ZnBe₃Se₄ (space group P4̄3m) by GGA-PBEsol -> hole conductivity effective mass (directional harmonic mean) 0.361 m0, arithmetic mean of the Voigt and Reuss shear moduli 44.82 GPa, E_Hill 112.3 GPa, C11 117.8 GPa, C12 54.65 GPa
Tl2BC2 (space group I4/mmm) by GGA-PBE -> N(E) within ~0.2 eV of E_F 0.357 states/eV per atom
L12 ScPt3 (space group Pm-3m) by GGA-PBEsol -> D_calc 16.94 g cm⁻³, average nearest-neighbour interatomic distance 2.795 angstrom, unit-cell parameter a 3.953 angstrom, average nearest-neighbor distance at the 12-coordinate Pt site 2.795 angstrom [observed: a = 3.954 Å (diffraction)]
Cs2AgSbCl6 double perovskite (space group Fm-3m) by GGA-PBE -> volume 31.8 Å³ per atom [observed: volume = 30.32 Å³/atom (213 K, diffraction)]
cubic niobium mononitride, keeping the HfN lattice by GGA-PBE -> N(E) within ~0.2 eV of E_F 0.518 states/eV per atom, ⟨v_F⟩ 7.844 10⁵ m/s, arithmetic mean of the Voigt and Reuss shear moduli 95.95 GPa, E_Hill 250.7 GPa, C11 430.9 GPa, C12 108.2 GPa [observed: unstrained NbN (Fm-3m): shear modulus = 165 GPa (Voigt average of elastic constants measured by neutron scattering), Young's modulus = 400 GPa (sound velocity), C11 = 608 GPa (295 K, neutron scattering), C12 = 134 GPa (295 K, neutron scattering)]
ordered Ge₁.₅Si₁.₅N₄ (space group P6̄), (0001) plane strained biaxially by -1% by GGA-PBEsol -> volume 11.2 Å³ per atom
Sn₂CGe (space group P6̄m2) by DFT-LDA (remark: without LO-TO splitting) -> maximum zone-center phonon frequency (no LO-TO splitting) 357 cm⁻¹
PbZnSSe (space group P3m1), on the lattice of PbCdSSe by DFT-LDA -> hole conductivity effective mass (directional harmonic mean) 0.600 m0
In7AlP7As (space group Pm), +1% biaxial strain in the (001) plane by r²SCAN -> electron band mass 0.08 m0
orthorhombic dibarium silicate, +1.5% biaxial (010) strain at constant perpendicular cell length by GGA-PBEsol -> electron band mass 0.43 m0
MoMnPAs (space group P3m1) by MACE-MPA-0 (machine-learned potential) (remark: not the ground state) -> volume 14.2 Å³ per atom
magnesium silicon nitride (MgSiN₂) (space group P3m1) by GGA-PBEsol -> arithmetic mean of the Voigt and Reuss shear moduli 82.42 GPa, E_Hill 210.8 GPa, C11 297.9 GPa, C12 110.6 GPa, C13 71.64 GPa [observed: MgSiN2 (Pna21): shear modulus = 113 GPa (powder), Young's modulus = 281 GPa (powder)]
Mg2SSe (space group P-4m2), +0.5% uniaxial strain along [110] by PW91 -> calculated E_g 2.84 eV
SnAg2In (space group Fm-3m), at 12 GPa by GGA-PBE -> volume 19.4 Å³ per atom
β-tetrabromosilane, at 1.5 GPa by PBEsol+D3(BJ) -> calculated E_g 4.04 eV
BeCd₂MgS₄ (space group P3m1) by r²SCAN -> hole conductivity effective mass (directional harmonic mean) 0.574 m0
ZrSrSi₂ (space group Amm2), +1% biaxial (001) strain at constant perpendicular cell length by GGA-PBE (remark: doubtful: it includes the strain energy of another functional's geometry) -> strain energy E_s -4.715 meV per atom
LiSb2NbO6 (space group P4mm) by PBE+D3(BJ) -> D_calc 5.059 g cm⁻³, average nearest-neighbour interatomic distance 2.037 angstrom, unit-cell parameter a 3.878 angstrom, lattice parameter c 9.591 angstrom, average nearest-neighbor distance at the 4-coordinate Li site 2.106 angstrom
ordered HgSe₀.₅Te₀.₅ (space group P4̄m2), -3% [001] uniaxial strain by DFT-LDA (remark: without LO-TO splitting) -> maximum zone-center phonon frequency (no LO-TO splitting) 162 cm⁻¹
HfCuPbO₄ (space group I4mm) by AM05 -> ΔE_f -1.85 eV/atom
delafossite CuScO₂ (space group R3̄m), ε = +2.4% along [0001], all other strain components zero by GGA-PBEsol -> wavenumber of the lowest-lying optical phonon at the Brillouin zone centre (negative if imaginary) 137.9 cm⁻¹, direction-averaged optical dielectric constant 6.038, static refractive index n(0) averaged over directions 2.457, Δn (n_e − n_o) -0.145
BST 50/50 (BaSrTi₂O₆) (space group P4/mmm), P4/mmm ordering, 67% unlike pairs by SevenNet-0 (machine-learned potential) -> volume 12.7 Å³ per atom
BiVS4 (space group P-6m2), -2.4% uniaxial strain along [1-100] by PBE+D3(BJ) -> ⟨ε_⊥⟩ 1.100 %
Rh₃FeAsP₂ (space group Pnma) by GGA-PBE -> volume 14.0 Å³ per atom
vacancy-ordered double perovskite Cs2SnCl6 (space group Fm-3m) by r²SCAN -> electron band mass 0.61 m0
MgSnS2 (space group P4mm) by GGA-PBE -> hole conductivity effective mass (directional harmonic mean) 0.742 m0
ordered W₀.₅Mo₀.₅S₂, two-dimensional crystal, +1.5% in-plane uniaxial strain perpendicular to the shortest lattice vector, other dimensions fixed by HSE -> calculated E_g 2.05 eV
hexagonal barium dihydride by r²SCAN -> calculated E_g 2.29 eV
ordered KCl₀.₅Br₀.₅ (space group P4/mmm), at 4.5 GPa by PBE+D3 -> volume 28.8 Å³ per atom
ruthenium monoaluminide (RuAl) (space group P6̄m2), keeping the AgAl lattice by GGA-PBE -> average nearest-neighbour interatomic distance 2.804 angstrom, average nearest-neighbor distance at the 12-coordinate Ru site 2.885 angstrom
mercurous sulphate (Hg₂SO₄) (space group P2/c), (001) plane strained biaxially by -1% by r2SCAN+D3(BJ) -> volume 16.5 Å³ per atom [observed: unstrained Hg2SO4 (P2/c): volume = 16.59 Å³/atom (295 K, diffraction)]
Sn₃TiS₇Te (space group R3m), (0001) plane strained biaxially by -0.75% by PET-MAD-S 1.6 (machine-learned potential) -> volume 23.9 Å³ per atom